DFT results

DFT (LDA) gives Sc4In3N7 (scandium indium nitride) (I4/mmm) (3 GPa) a hole mass (harmonic mean over directions) of 0.488 m_e. DFT (r2SCAN) predicts that the La-Pt-Ga compound LaPtGa2 (Cmmm) ((010)-plane biaxial strain: -4.5%) has a longest distance from Pt to its first shell of neighbours of 3.090 Å and a strain normal to the (010) plane of 3.170 %. DFT (PBEsol) predicts that η2-AlCu (C2/m) has a volume of 13.6 Å³ per atom. In experiments on AlCu (C2/m), the volume is 14.03 Å³/atom (diffraction). DFT (r2SCAN) gives Ta3TiRh4Cu16 (P-43m) (at 8 GPa) a volume of 12.1 Å³ per atom. optB88-vdW gives CaTlO3 (calcium thallium oxide) (Pm-3m) a lowest optical phonon at the zone centre (negative if imaginary) of -188.6 cm⁻¹. hybrid DFT (HSE06) predicts that Cd3HgSe2Te2 (R3m) ((10-10) plane strained biaxially by -3%, remaining dimensions unchanged) has a mean distance to the nearest neighbour of 2.660 Å, a shortest distance from Te to its first shell of neighbours of 2.744 Å and a longest distance from Te to its first shell of neighbours of 2.786 Å. SevenNet-0 (machine-learned potential) gives Pt12FeNi2 (I4/m) a shear modulus (Hill average) of 44.03 GPa, a Young's modulus (Hill average) of 123.8 GPa, an elastic constant C11 of 272.2 GPa, an elastic constant C12 of 183.7 GPa, an elastic constant C13 of 206.9 GPa and an elastic constant C33 of 239.0 GPa. DFT (r2SCAN) gives ordered In0.5Al0.5P (P3m1) a volume of 23.0 Å³ per atom. TM gives NaScBi2O6 (sodium scandium bismuth oxide) (R3) (remark: doubtful: the cell isn't fully relaxed) a hole mass (harmonic mean over directions) of 1.839 m_e. hybrid DFT (HSE06) predicts that ordered RuSi0.75Ge0.25 (R3) has a theoretical band gap of 0.70 eV. DFT (PBEsol) predicts that Na3NO3Se (R3c) has a bulk modulus of 35 GPa. TPSS predicts that SSbSc (P4/nmm) (uniaxial [001] strain of +3%) has a density of states within about 0.2 eV of the Fermi level of 0.121 states/eV per atom. DFT (PBEsol) gives BiKSSe (R3m) (R3m-ordered, unlike-pair fraction 50%) a volume of 28.0 Å³ per atom. DFT (PBEsol) predicts that the Ti-Au-Al-In compound Ti2Au2AlIn (P-4m2) has a volume of 19.3 Å³ per atom. PET-OMAD-S (machine-learned potential) predicts that BeSnPSb (Cc) has a bulk modulus of 60 GPa. r2SCANh gives MgAgAs-type LuNiSb a theoretical smallest direct gap of 1.603 eV. DFT (r2SCAN) predicts that Nb3SnC (niobium tin carbide) (Cmcm) has a density of 8.337 g/cm³, a mean distance to the nearest neighbour of 2.331 Å, a lattice constant a of 3.307 Å, a lattice constant b of 11.44 Å, a lattice constant c of 8.623 Å and a mean distance from the Sn site to its 8 nearest neighbours of 2.888 Å. evGW0@PBEsol gives AsCl3 (R-3) (2 GPa) a theoretical smallest direct gap of 5.840 eV. DFT (LDA) gives ZrMo2O8 (zirconium molybdenum oxide) (P-3m1) (3 GPa) a mean electron mass of 0.84 electron masses. OFR2 gives the La-Sr-Pd compound LaSr3Pd (I4mm) an energy of formation of -0.18 eV per atom. r2SCAN+rVV10 predicts that CdGeI4 (C2/m) has a lattice constant a of 15.64 Å, a lattice constant b of 4.245 Å, a lattice constant c of 7.331 Å, a density of 5.338 g/cm³, a mean distance to the nearest neighbour of 3.002 Å and a β of the conventional cell of 117.7 °. BEEF-vdW predicts that Cs2YScSe4 (cesium yttrium scandium selenide) (P-3m1) ((11-20)-plane biaxial strain: +2.4%) has a theoretical band gap of 1.59 eV. v2-sregTM predicts that CGe2Si5 (P3m1) has a theoretical band gap of 0.00 eV. optB88-vdW gives Cl3FK2V (Immm) (ferromagnetic (001) planes stacked antiferromagnetically) a net moment of 0.00 μB per atom.